Simulation summary

[RPBE] CuIn in Pm-3m, no. 221: N(E) within ~0.2 eV of EF = 0.416 states/eV per atom, mean Fermi velocity ⟨vF⟩ = 11.11 10⁵ m/s
[MACE-MPA-0 (machine-learned potential)] Mg4GeSiO8 in I-4: bulk modulus B = 93 GPa
[PBEsol] HfVN2 in P4/mmm: crystallographic density Dx = 10.56 g/cm^3, ⟨dNN⟩ = 2.163 Å, a-axis lattice constant = 3.059 Å, unit-cell parameter c = 4.325 Å, average nearest-neighbor distance at the 6-coordinate V site = 2.163 Å
[CHGNet 0.3.0 (machine-learned potential)] CoNi3Si4 in Pm, no. 6, +1% uniaxial strain parallel to [010] (remark: doubtful: it relaxed to a cell whose proportions differ from the given one's by over 8%): V/N = 12 Å³/atom
[rVV10] ScB3As4 in Imm2, no. 44, at 3 GPa: N(E) within ~0.2 eV of EF = 0.546 states/eV per atom
[PBE] ordered In0.75Al0.25Sb in Pmm2, no. 25: V/N = 35 Å³/atom
[LDA] PbSnSSe in Pmm2, no. 25 (remark: doubtful): G_VRH = 26.55 GPa, E_VRH = 68.11 GPa, Hill-averaged Poisson ratio = 0.283, longitudinal sound speed in the polycrystalline material = 3.508 km/s, transverse wave speed cT in a polycrystalline solid = 1.931 km/s, θD from the mean sound velocity = 217.8 K
[LDA] 2H-gallium monoarsenide, -2.4% uniaxial strain parallel to [1-100]: energy difference ΔE with respect to the unstrained lattice = 5.051 meV atom⁻¹, stress along the uniaxial loading direction (positive for tension) = -2.962 GPa
[PET-OMat-S (machine-learned potential)] CaZnO2 in P3m1, no. 156, +2% (0001) biaxial strain: V/N = 12 Å³/atom
[MACE-MPA-0 (machine-learned potential)] zinc-blende InSb in F-43m, +1% uniaxial strain along [110]: energy difference ΔE with respect to the unstrained lattice = 0.505 meV atom⁻¹, stress along the uniaxial loading direction (positive for tension) = 0.446 GPa
[LDA] Ag2Cu3NiSi2 in R3m, at 3 GPa: N(E) within ~0.2 eV of EF = 0.343 states/eV per atom
[PBEsol] Co4B3 in C2/c, no. 15, under uniaxial strain of +3% in the [010] direction, other dimensions fixed: calculated band gap = 0.0 eV
[PBEsol] 4H-zinc monosulfide, P63mc symmetry prior to optimization: V/N = 19 Å³/atom; vs experiment: volume = 19.81 Å³/atom (4-layer polytype, diffraction)
[r2SCAN] Al3P2As in P3m1: bulk modulus B = 85 GPa
[PBE+D3(BJ)] Cd2SeTe in P-4m2: bulk modulus B = 46 GPa
[PET-OMat-S (machine-learned potential)] ordered Sn0.5Ge0.5Te in Pm, no. 6, +1% (001) biaxial strain: energy difference ΔE with respect to the unstrained lattice = 1.616 meV atom⁻¹, average in-plane stress (tensile positive) = 0.797 GPa
[PBEsol] Ti3NbN4 in I4/mmm, no. 139, +1% (110) biaxial strain, out-of-plane dimension fixed: N(E) within ~0.2 eV of EF = 0.452 states/eV per atom
[r2SCAN] ordered AlP0.25As0.75 in Cm, no. 8, constrained to the Ga4PAs3 lattice: wavenumber of the lowest-lying optical phonon at the Brillouin zone centre (negative if imaginary) = 80.32 cm-1
[PBEsol] BaPbN2C2S2Cl2 in Pm, no. 6, -0.8% uniaxial strain parallel to [010]: a-axis lattice constant = 5.734 Å, unit-cell parameter b = 4.388 Å, unit-cell parameter c = 8.599 Å, crystallographic density Dx = 4.138 g/cm^3, ⟨dNN⟩ = 1.955 Å, smallest first-neighbour distance of sulfur = 1.622 Å
[PET-MAD-S 1.6 (machine-learned potential)] VReIrPt in Pmm2, no. 25 (remark: without LO-TO splitting): highest phonon wavenumber at q = 0 (without LO–TO splitting) = 239 cm-1
[PBEsol] TiPt2CoSi4 in Pm (remark: doubtful: it includes the strain energy of another functional's geometry): ΔHf = -0.6 eV/atom
[PBEsol] ordered W0.5Mo0.5 in R-3m, no. 166: V/N = 16 Å³/atom
[MACE-MPA-0 (machine-learned potential)] ZnSnO2 in P4mm, no. 99 (remark: doubtful: it includes the strain energy of another functional's geometry): ΔHf = -1.3 eV/atom
[PET-OMat-S (machine-learned potential)] Al3AsSb2 in I-4m2: single-crystal elastic constant C44 = 40.22 GPa, Hill-averaged Poisson ratio = 0.256, empirical-model Hv = 4.733 GPa, longitudinal sound speed in the polycrystalline material = 4.907 km/s, transverse wave speed cT in a polycrystalline solid = 2.812 km/s, θD from the mean sound velocity = 306.7 K
[PBEsol] Se (elemental selenium) in P3121, no. 152, at 4 GPa (remark: doubtful: the gap is so narrow that the bands may be crossed or inverted): calculated direct band gap = 0.065 eV; vs experiment: Se (β, P21/c) at ambient pressure: band gap = 1.74 eV
[r2SCAN+SOC] SnSF2 in P4/mmm: V/N = 21 Å³/atom
[rev-vdW-DF2] SnMoSe4 in P-6m2: ΔHf = -0.3 eV/atom
[LDA] Au2In in I4/mmm (remark: doubtful): mean Fermi velocity ⟨vF⟩ = 11.26 10⁵ m/s
[rev-vdW-DF2] CaCl2 (calcium dichloride) in R-3m, no. 166: G_VRH = 10.56 GPa, E_VRH = 26.79 GPa, single-crystal elastic constant C11 = 48.84 GPa, single-crystal elastic constant C12 = 14.46 GPa, single-crystal elastic constant C13 = 13.05 GPa
[MACE-MPA-0 (machine-learned potential)] TlInS2-II in R-3m: V/N = 25 Å³/atom; vs experiment: volume = 23.39 Å³/atom (diffraction)
[PBE] MoGeSi in I4mm, no. 107, under uniaxial strain of +1.5% in the [001] direction, other dimensions fixed: N(E) within ~0.2 eV of EF = 0.150 states/eV per atom, mean Fermi velocity ⟨vF⟩ = 4.065 10⁵ m/s, energy difference ΔE with respect to the unstrained lattice = 3.711 meV atom⁻¹, stress along the uniaxial loading direction (positive for tension) = 5.051 GPa
[r2SCAN] rock-salt HfN in Fm-3m, at 20 GPa: calculated band gap = 0.0 eV; vs experiment: HfN (Fm-3m) at ambient pressure: band gap = 0 eV (a metal, no gap)